Computed values

We ran PET-MAD-S 1.6 (machine-learned potential) on ordered Mg0.5Cd0.5S in R3m, No. 160 (remark: without LO-TO splitting) and found that its maximum zone-center phonon frequency (no LO-TO splitting) is 344 cm⁻¹.

When rutile (TiO2) (sheared by +5.4% between the [110] and [001] axes) is calculated with vdW-DF (remark: without LO-TO splitting), the maximum zone-center phonon frequency (no LO-TO splitting) is 764 cm⁻¹. As measured, unstrained TiO2 (rutile, P42/mnm) has a highest zone-centre phonon of 826 cm⁻¹ (Raman-active B2g mode).

We ran PBE+D3(BJ) on PtPb2 intermetallic in P-3m1, No. 164 (remark: without LO-TO splitting) and found that its maximum zone-center phonon frequency (no LO-TO splitting) is 116 cm⁻¹.

We ran GGA-PBEsol on rocksalt NbC in Fm-3m, No. 225 (remark: without LO-TO splitting) and found that its maximum zone-center phonon frequency (no LO-TO splitting) is 543 cm⁻¹. As measured, it has a zone-centre TO phonon of 17 THz (zone-centre optical mode, TO and LO not distinguished).

When KO3Br in R3m, No. 160 ([1-100] axis strained uniaxially by +2.4%) is calculated with r2SCAN+D3(BJ) (remark: without LO-TO splitting), the maximum zone-center phonon frequency (no LO-TO splitting) is 802 cm⁻¹.

When ordered MgSe0.75Te0.25 in P3m1, No. 156 ([1-100] axis strained uniaxially by +0.8%) is calculated with GGA-PBEsol (remark: without LO-TO splitting), the maximum zone-center phonon frequency (no LO-TO splitting) is 315 cm⁻¹.

When otavite (CdCO3) (+1.5% equibiaxial strain in (0001)) is calculated with GGA-PBEsol (remark: without LO-TO splitting), the maximum zone-center phonon frequency (no LO-TO splitting) is 1380 cm⁻¹. Experiment gives unstrained CdCO3 (R-3c) a highest zone-centre phonon of 1393 cm⁻¹ (powder, Raman at ambient conditions).

When cesium lithium sulfide (CsLiS) in P63/mmc, No. 194 is calculated with GGA-PBE (remark: without LO-TO splitting), the maximum zone-center phonon frequency (no LO-TO splitting) is 321 cm⁻¹.